{"formula": "MnPd5As", "sg": "P4/mmm", "xc": "r²SCAN", "bulk modulus B0 [GPa]": 160}
{"formula": "CsCl-type RbBr", "xc": "r2SCAN+rVV10", "bulk modulus B0 [GPa]": 20, "experiment": "bulk modulus 16.3 GPa (extrapolated to zero pressure, where this structure is unstable, at 300 K, by x-ray diffraction under compression, on a polycrystal)"}
{"formula": "MnPdAl", "sg": "P63/mmc", "xc": "r²SCAN", "bulk modulus B0 [GPa]": 133}
{"formula": "Zn2SiO4 phase II", "xc": "r²SCAN", "bulk modulus B0 [GPa]": 150}
{"formula": "Lu2MgSnO6", "sg": "P21/c, no. 14", "xc": "r²SCAN", "bulk modulus B0 [GPa]": 163}
{"formula": "Sc2V2SnGe", "sg": "I4mm, no. 107", "xc": "GGA-PBEsol", "bulk modulus B0 [GPa]": 111}
{"formula": "SiBI7", "sg": "R3, no. 146", "xc": "r²SCAN", "bulk modulus B0 [GPa]": 3}
{"formula": "Cs3AuIn6", "sg": "Pm-3m, no. 221", "xc": "r²SCAN", "bulk modulus B0 [GPa]": 18}